(110) zinc-blende SnGe surface, 4.3 Å film, hydrogen-capped | DFT-PBEsol | CBM depth below vacuum 3.39 eV
beta-Ga2O3 in C2/m, (100) surface, 12.1 Å film | HSE06@PBE | CBM depth below vacuum 4.75 eV [measured: electron affinity 4 eV (single crystal, (100) face, photoemission spectroscopy)]
Ge5SiAsP5 in Cm, two-dimensional crystal, 3 layers | r2SCAN+D3(BJ) (remark: doubtful) | CBM depth below vacuum 4.26 eV
(110) Pb4TeSSe2 surface in P4mm, 9.2 Å film | DFT-r2SCAN | CBM depth below vacuum 3.69 eV
(11-20) Pb2SeTe surface in R-3m, 8.9 Å film | DFT-HSE06 | CBM depth below vacuum 3.61 eV
titanium(IV) oxide, (001) slab, about 9 Å thick | DFT-PBEsol | CBM depth below vacuum 4.00 eV
MoSSe, two-dimensional crystal | DFT-r2SCAN (remark: doubtful) | CBM depth below vacuum 4.38 eV
(11-20) Si2GeSn surface in P3m1, 6.2 Å film, hydrogen-capped | HSEsol | CBM depth below vacuum 3.06 eV
Ta2O5 in Cmmm, (110) surface, 11.1 Å film | optB88-vdW | CBM depth below vacuum 4.30 eV [measured: Ta2O5 (phase not stated): electron affinity 3.3 eV]
(10-11) AlGaO3 surface in R-3, 4.1 Å film | DFT-PBE | CBM depth below vacuum 3.74 eV
(11-20) RuMgN2 surface in R3m, 9.8 Å film | DFT-PBEsol | CBM depth below vacuum 3.59 eV
(100) SnSiO4 surface in P-42_1m, 9.1 Å film | DFT-PBE | CBM depth below vacuum 5.55 eV
4H-stannic sulfide, two-dimensional crystal, 1 layer | DFT (LDA) | CBM depth below vacuum 5.49 eV [measured: SnS2 (P-3m1): electron affinity 4.16 eV (single crystal, 300 K, slight surface contamination, possible band bending, XPS and IPES)]
diamond cubic Si in Fd-3m, (001) surface, 16.3 Å film, hydrogen-capped | DFT (LDA) | CBM depth below vacuum 4.17 eV
(101) bct carbon surface in I4/mmm, 8.6 Å film, hydrogen-capped | DFT-PBE | CBM depth below vacuum 0.96 eV
FeS2, (001) film, about 8 Å thick | DFT-PBEsol | CBM depth below vacuum 4.48 eV